Computed values

KCuTe (P6$_{3}$/mmc, hexagonal), temperature: 300 / Boltzmann equation in PET-MAD, on a structure that the potential relaxed and DFT didn't / mean lattice thermal conductivity at 300 K by the Boltzmann equation in a learned potential: 2.71 W/(m K) / lattice thermal conductivity in its best direction at 300 K by the Boltzmann equation in a learned potential: 3.41 W/(m K) / lattice thermal conductivity in its worst direction at 300 K by the Boltzmann equation in a learned potential: 1.31 W/(m K) / ratio of the best direction's lattice thermal conductivity to the worst's at 300 K by the Boltzmann equation in a learned potential: 2.60 / mean lattice thermal conductivity with one isotope of each element at 300 K by the Boltzmann equation in a learned potential: 2.75 W/(m K) / mean width of the phonons, as a share of their frequency, at 300 K by the Boltzmann equation in a learned potential: 2.1 %
CaAgSb (Pnma, orthorhombic), temperature: 300 / Boltzmann equation in PET-MAD, on a structure that the potential relaxed and DFT didn't / mean lattice thermal conductivity at 300 K by the Boltzmann equation in a learned potential: 0.77 W/(m K) / lattice thermal conductivity in its best direction at 300 K by the Boltzmann equation in a learned potential: 0.78 W/(m K) / lattice thermal conductivity in its worst direction at 300 K by the Boltzmann equation in a learned potential: 0.77 W/(m K) / ratio of the best direction's lattice thermal conductivity to the worst's at 300 K by the Boltzmann equation in a learned potential: 1.00 / mean lattice thermal conductivity with one isotope of each element at 300 K by the Boltzmann equation in a learned potential: 0.78 W/(m K) / mean width of the phonons, as a share of their frequency, at 300 K by the Boltzmann equation in a learned potential: 4.6 %; vs expt.: thermal conductivity = 0.59 W/(m K) (polycrystal, 98% dense, 300 K, less the electrons' part, laser flash with Dulong-Petit heat capacity)
silver plumbite (C2/c, monoclinic), temperature: 300 / Boltzmann equation in PET-MAD, on a structure that the potential relaxed and DFT didn't / mean lattice thermal conductivity at 300 K by the Boltzmann equation in a learned potential: 2.59 W/(m K) / lattice thermal conductivity in its best direction at 300 K by the Boltzmann equation in a learned potential: 3.31 W/(m K) / lattice thermal conductivity in its worst direction at 300 K by the Boltzmann equation in a learned potential: 1.98 W/(m K) / ratio of the best direction's lattice thermal conductivity to the worst's at 300 K by the Boltzmann equation in a learned potential: 1.67 / mean lattice thermal conductivity with one isotope of each element at 300 K by the Boltzmann equation in a learned potential: 2.60 W/(m K) / mean width of the phonons, as a share of their frequency, at 300 K by the Boltzmann equation in a learned potential: 2.3 %
CsZnSb2 (P21/c), temperature: 300 / Boltzmann equation in PET-MAD, on a structure that the potential relaxed and DFT didn't / mean lattice thermal conductivity at 300 K by the Boltzmann equation in a learned potential: 0.38 W/(m K) / lattice thermal conductivity in its best direction at 300 K by the Boltzmann equation in a learned potential: 0.49 W/(m K) / lattice thermal conductivity in its worst direction at 300 K by the Boltzmann equation in a learned potential: 0.20 W/(m K) / ratio of the best direction's lattice thermal conductivity to the worst's at 300 K by the Boltzmann equation in a learned potential: 2.41 / mean lattice thermal conductivity with one isotope of each element at 300 K by the Boltzmann equation in a learned potential: 0.38 W/(m K) / mean width of the phonons, as a share of their frequency, at 300 K by the Boltzmann equation in a learned potential: 4.6 %